First-principles data

compound, space group, system, theory, remark, result, measured
KRb₂CsS₂, P4̄m2, -, BLYP, -, electron band mass 0.35 m₀, -
Pd₃NiLa₂As₄, C222, -, r²SCAN, -, electronic density of states near the Fermi level (within about 0.4 eV) 0.372 states/eV per atom; maximum zone-centre phonon frequency ω_max of the modelled cell 217.6 cm^-1; mixing energy relative to LaNi₂As₂ and LaPd₂As₂ in the I4/mmm structure 16.08 meV/atom, -
NiNbHfSi₃, Amm2, -, vdW-DF3-opt2, -, V/N 15.3 Å³ per atom, -
Ni₃Mo, Pm3̄n, -, HSE06, doubtful: it includes the strain energy of another functional's geometry, total-energy difference E − E_I4/mmm -14.71 meV/atom, -
Ag₂CuCoBa₄N₂, I4/mmm, -, BEEF-vdW, -, E_f -0.31 eV atom⁻¹, -
Cu₈Ag, I4/mmm, +0.8% biaxial strain in the (001) plane, EAM (force field), -, min. optical phonon freq. at Γ (imag. as negative) 58.12 cm^-1, -
Co₅Ru, P6̄2m, -, PET-OMat-S (machine-learned potential), without LO-TO splitting, highest optical phonon frequency at Γ 263 cm^-1, -
Au₂Nb₃, I4/mmm, +3% uniaxial strain along [100], BLYP, -, V/N 18.9 Å³ per atom, unstrained Au2Nb3 (I4/mmm): volume = 17.34 Å³/atom (diffraction)
NiAu2F8, C2/m, -, HSE06, -, calculated energy gap 3.46 eV, -
PbTiMg₂, C2/m, -, PBEsol, -, electronic density of states near the Fermi level (within about 0.4 eV) 0.722 states/eV per atom, -
NiO, R3̄m, -0.75% uniaxial strain along [11-20], r²SCAN, -, V/N 9.0 Å³ per atom, unstrained NiO (Fm-3m): volume = 9.12 Å³/atom (diffraction)
ZnCdMg₂O₄, I4̄2m, -, r2SCAN+D3(BJ), -, ε(0) 7.2, -
AlZn₃, C2/m, -1% biaxial strain in the (010) plane, r2SCAN+D4, -, calculated energy gap 0.00 eV, -
SbGaO₃, Pcca, -, r²SCAN, -, V/N 13.4 Å³ per atom, -
NiPtZr₂Ge₂, P4̄m2, -, PET-OMat-S (machine-learned potential), -, isotropic shear modulus μ (Hill approximation) 69.06 GPa; VRH-averaged elastic modulus E 177.9 GPa; elastic tensor component C11 229.1 GPa; elastic tensor component C12 83.88 GPa; elastic tensor component C13 101.7 GPa; elastic tensor component C33 225.2 GPa, -
Nb2VAu2, Fmmm, -, HSE06, -, V/N 16.6 Å³ per atom, -
NiAs-type MgTe, P63/mmc, +1.5% biaxial strain in the (0001) plane, PBEsol, -, energy relative to the unstrained structure 3.600 meV/atom; ⟨σ∥⟩ (tension positive) 1.460 GPa, -
GeSi₃, R3̄, -0.5% biaxial strain in the (0001) plane, PET-OMAD-S (machine-learned potential), -, V/N 18.5 Å³ per atom, -
Pd2AuIn4, C2/m, -, HISS, -, calculated energy gap 0.00 eV, -
PbSr₃O₄, Amm2, -, HSE06, -, calculated energy gap 2.67 eV, -
AlCuNiNb, P6̄m2, -, PBEsol, -, electronic density of states near the Fermi level (within about 0.2 eV) 0.467 states/eV per atom; isotropic shear modulus μ (Hill approximation) 89.22 GPa; VRH-averaged elastic modulus E 230.0 GPa; elastic tensor component C11 297.6 GPa; elastic tensor component C12 124.6 GPa; elastic tensor component C13 112.1 GPa, -
GaAuTe₂, I4̄2d, on the lattice of AuAlTe2, r²SCAN, -, average nearest-neighbour interatomic distance 2.674 Å; average distance from the Ga site to its 4 nearest neighbors 2.655 Å, -
GaInAs₂O₈, C2, -, MACE-MPA-0 (machine-learned potential), -, Debye temperature from elastic constants 264.4 K, -
Sn₂Sb₂STe₄, P3̄m1, -, rVV10, -, E_f -0.26 eV atom⁻¹, -